Simulation summary

trigonal MoSn₂S₂Se₄ (P3m1), at 6 GPa | r2SCAN | density of states within about 0.2 eV of the Fermi energy 0.149 states/eV per atom
La2Fe2O3S2 (I4/mmm), spins ferromagnetic | AM05 | density of states within about 0.2 eV of the Fermi energy 0.582 states/eV per atom | spin polarization ratio near the Fermi energy -30.81 % | highest spin moment of any atom 3.046 μ_B; vs lab value: La2Fe2O3S2 (anti-Sr2MnO2Mn2Sb2 type, tetragonal, I4/mmm): ordered moment = 3.3 μB (for Fe, 1.8 K, neutron powder diffraction)